Calculated properties

| Compound | Symmetry | System | Theory | Remark | Result | observed |
|---|---|---|---|---|---|---|
| B1 SrS | - | - | r2SCAN meta-GGA | - | high-frequency relative permittivity 4.27 | electronic permittivity 4.36 (rock-salt) |
| SmPd2Al3 | P6/mmm | - | OFR2 | - | longitudinal elastic wave velocity 5.49 km/s; shear-wave speed 3.07 km/s; Debye temperature (ΘD) 391 K | - |
| CsTi3Bi5 | P6/mmm | - | rev-vdW-DF2 | - | formation enthalpy -0.3 eV atom⁻¹ | - |
| lead chlorapatite (Pb5(PO4)3Cl) | - | - | revPBE | - | mean atomic volume 17 Å³/atom | volume 15.14 Å³/atom (diffraction) |
| zinc-blende AlP | - | - | PBE0 | - | Debye temperature (ΘD) 566 K | Debye temperature 687 K (300 K) |
| MgCu2-type CeAl2 | - | - | rVV10 | - | magnetization M 0.3 Bohr magnetons per atom | - |
| Sc3CrO6 | R-3 | - | HSE06 hybrid DFT | - | theoretical smallest direct band-gap energy Eg,dir 5.04 eV | - |
| α-AgGaO2 | - | - | r2SCAN+D4 | - | bulk modulus B0 165 GPa | bulk modulus 169 GPa (3-layer polytype, powder, synchrotron XRD to 9.7 GPa) |
| TbFeO3 | Pnma | - | DFT-LDA | - | mean atomic volume 10 Å³/atom | volume 11.39 Å³/atom (diffraction) |
| monoclinic GaTe | C2/m | - | r2SCAN+rVV10, harmonic | without LO-TO splitting | highest phonon wavenumber at q = 0 (without LO–TO splitting) 285 cm^-1 | highest zone-centre phonon 283 cm⁻¹ (monoclinic layered, single crystal, 300 K, micro-Raman) |
| Na3Si17 | Fd-3m | - | vdW-DF-cx | - | mean atomic volume 20 Å³/atom | - |
| HgCdSBr | Cmmm | - | r2SCAN+rVV10 | - | mean atomic volume 27 Å³/atom | - |
| HfAu2 | I4/mmm | - | r2SCAN+rVV10 | - | cohesion energy 5.38 eV atom⁻¹ | - |
| KZn4(BO3)3 | P2/c | structure from r2SCAN relaxation | DD-r2SCANH with spin-orbit coupling | - | theoretical energy gap 6.9 eV | - |
| triclinic TlSbS2 | - | structure relaxed with r2SCAN+rVV10 | G0W0 from r2SCAN | - | theoretical smallest direct band-gap energy Eg,dir 2.17 eV | smallest direct gap 1.69 eV (300 K, reflectivity) |
| EuZnGeS4 | Fddd | structure from r2SCAN relaxation | HISS | - | theoretical energy gap 1.3 eV | EuZnGeS4 (orthorhombic, Fdd2): band gap 2.26 eV (single crystal) |
| B33 HfPt | Cmcm | - | rev-vdW-DF2 | - | lattice parameter along the a axis 3.378 Å; b-axis length 10.291 Å; unit-cell edge length c 4.279 Å | - |
| LiCrGe2O6 | P21/c | - | r2SCAN+rVV10 | - | cohesion energy 5.16 eV atom⁻¹ | - |
| TlInP2Se6 | P-1 | structure relaxed with r2SCAN+rVV10 | G0W0 and the Wannier-Mott model, for the lowest exciton, which may be dark or indirect | estimated for the indirect exciton, with the direct one at 2.46 eV, and with the binding by the Wannier–Mott model | theoretical optical gap E_opt 2.34 eV | - |
| malayaite (CaSnSiO5) | - | - | rVV10 | - | lattice parameter along the a axis 6.748 Å; b-axis length 9.024 Å; unit-cell edge length c 7.224 Å; interaxial angle β 113.32 ° | a = 6.668 Å (X-ray diffraction, on the paper's own axes) |
| β-BeI2 | - | - | AM05 | it relaxed far from the starting structure | mean atomic volume 39 Å³/atom | volume 33.01 Å³/atom (diffraction) |
| Ag2In2GeSe6 | Cc | structure relaxed with r2SCAN+rVV10 | PBE0 | - | theoretical smallest direct band-gap energy Eg,dir 1.99 eV | band gap 1.62 eV (100 K, optical absorption edge) |
| gamma-Ge3N4 | Fd-3m | on the r2SCAN structure | HSE06 with spin-orbit coupling | - | theoretical energy gap 3.4 eV | - |
| Cs2CuCl4 | Pnma | - | PBE0 | - | theoretical smallest direct band-gap energy Eg,dir 3.47 eV | - |
| Pb2NbO2(SeO3)2Cl | P21 | - | r2SCAN meta-GGA | - | formation enthalpy -1.6 eV atom⁻¹ | - |
| LaNiC2 | Amm2 | - | revTPSS | - | formation enthalpy -0.3 eV atom⁻¹ | - |
| Ba5(BO3)3F | Pnma | structure from r2SCAN relaxation | G0W0 from PBE | - | theoretical energy gap 6.4 eV | optical gap 5.3 eV (orthorhombic, Sr5(BO3)3F type, single crystal, 300 K, optical absorption) |
| Al2W3O12 | Pbcn | - | PBE+U, Reuss's bound, as under hydrostatic pressure | - | bulk modulus B0 60 GPa | - |
| CsCl-type ZrCo | - | - | r2SCAN0 | - | mean atomic volume 17 Å³/atom | volume 16.09 Å³/atom (diffraction) |
| CdCl2-type NiI2 | R-3m | - | r2SCAN+D4 | - | formation enthalpy -0.3 eV atom⁻¹ | formation enthalpy -22.4 kcal/mol, or -0.324 eV/atom (298 K) |
| B2 CsCl | - | - | r2SCAN+rVV10 | - | static relative permittivity 7 | static permittivity 7.2 (infrared reflectivity oscillator fit) |
| zinc-blende InAs | - | - | revPBE | without LO-TO splitting | highest phonon wavenumber at q = 0 (without LO–TO splitting) 194 cm^-1 | highest zone-centre phonon 215 cm⁻¹ (polycrystal, far-infrared reflectivity) |